DFT (r2SCAN) run on TaCoRh (C2/m), -0.5% biaxial strain in the (001) plane finished: density of states N(E) averaged over approximately E_F ± 0.2 eV = 0.687 states/eV per atom, E_strain = 0.955 meV per atom, mean in-plane stress (negative in compression) = -2.317 GPa
DFT (r2SCAN) run on hafnium oxide (Pmn21) (remark: without LO-TO splitting) finished: top zone-centre optical mode = 691 1/cm; vs measured: HfO2 (P21/c): highest zone-centre phonon 773 cm⁻¹ (Raman scattering)
DD-RSH-CAM run on Ba2HfZrO6 (P4/mmm), -0.8% biaxial strain in the (001) plane finished: calculated direct band gap = 5.984 eV
DFT (r2SCAN) run on Nb2Ta2CN (P3m1), -1% biaxial strain parallel to (0001) finished: strain component in the direction normal to (0001) = 0.772 %